Computed values

## V2MoO8 in Cmm2, +0.75% uniaxial strain along [100]
GLLB-SC results
hole mass (harmonic mean over directions): 2.143 m_e

## Ge5S2SeTe2 in R-3m
r2SCAN results
remark: doubtful: the gap is so narrow that the bands may be inverted
hole mass (harmonic mean over directions): 0.022 m_e

## Ga5N2P2As in Imm2
r2SCAN results
remark: doubtful
hole mass (harmonic mean over directions): 0.231 m_e

## m-zirconium dioxide, +4.5% shear strain between [100] and [010]
HLE17 results
remark: doubtful
hole mass (harmonic mean over directions): 2.488 m_e

## La2HfN2S2 in I4/mmm
r2SCAN results
hole mass (harmonic mean over directions): 0.369 m_e

## alpha-krypton difluoride, at 2 GPa
vdW-DF2 results
remark: doubtful
hole mass (harmonic mean over directions): 2.648 m_e

## In2AlP3 in Cm
PBEsol results
hole mass (harmonic mean over directions): 0.278 m_e

## cesium lead tribromide (CsPbBr3) in P4/mbm, -3% uniaxial strain along [001], other dimensions held
LDA results
hole mass (harmonic mean over directions): 0.198 m_e
measured: unstrained CsPbBr3 (Pnma): hole mass 0.26 m_e (angle-resolved photoelectron spectroscopy)

## C5FeSe5 in C2/c, -1% biaxial strain in the (100) plane
LDA results
hole mass (harmonic mean over directions): 1.182 m_e

## Na2CuSbS4 in I-42m
rMS-RPBEl results
remark: doubtful
hole mass (harmonic mean over directions): 0.958 m_e

## CaAg2C2O6 in P-3
LDA results
remark: doubtful
hole mass (harmonic mean over directions): 2.117 m_e

## Zr3TiS8 in R-3m, at 1 GPa
rev-vdW-DF2 results
remark: doubtful: the gap is so narrow that the bands may be inverted
hole mass (harmonic mean over directions): 0.646 m_e

## LaYO3 in R-3, -1.5% biaxial strain in the (11-20) plane
PBEsol results
remark: doubtful
hole mass (harmonic mean over directions): 1.402 m_e

## K2LiAg3V2O8 in P-4, -1% biaxial strain in the (001) plane
r2SCAN results
remark: doubtful
hole mass (harmonic mean over directions): 1.836 m_e

## Al2SeS in Cm
TASK results
hole mass (harmonic mean over directions): 0.558 m_e

## cubic perovskite potassium niobium oxide, at 4 GPa
LAK results
remark: doubtful
hole mass (harmonic mean over directions): 1.557 m_e

## As2SnTeSe4 in P1, on the lattice of Sb2SnTeSe4
OFR2 results
hole mass (harmonic mean over directions): 0.881 m_e

## HfGeN2O in Cc, -0.5% biaxial strain in the (001) plane
r2SCAN results
remark: doubtful
hole mass (harmonic mean over directions): 3.079 m_e

## Pb2CdSnSe4 in R-3m
r2SCAN results
hole mass (harmonic mean over directions): 0.261 m_e
shear modulus (Hill average): 23.83 GPa
Young's modulus (Hill average): 62.62 GPa
elastic constant C11: 84.57 GPa
elastic constant C12: 41.42 GPa

## InScZnO4 in R3m, -2% biaxial strain in the (0001) plane
WC results
hole mass (harmonic mean over directions): 1.749 m_e
energy relative to the unstrained cell: 10.40 meV/atom
mean in-plane stress, positive in tension: -6.942 GPa

## C9H5N in P-1, at 1 GPa
HSE06+D3(BJ) results
remark: doubtful
hole mass (harmonic mean over directions): 3.509 m_e

## Al3GaNPAs2 in Cm
HSE06 results
remark: doubtful
hole mass (harmonic mean over directions): 0.317 m_e

## aluminium arsenate (AlAsO4) in C2221
r2SCAN results
hole mass (harmonic mean over directions): 2.684 m_e

## lithium niobate-type magnesium metatitanate, +0.75% uniaxial strain along [1-100]
LDA results
hole mass (harmonic mean over directions): 1.836 m_e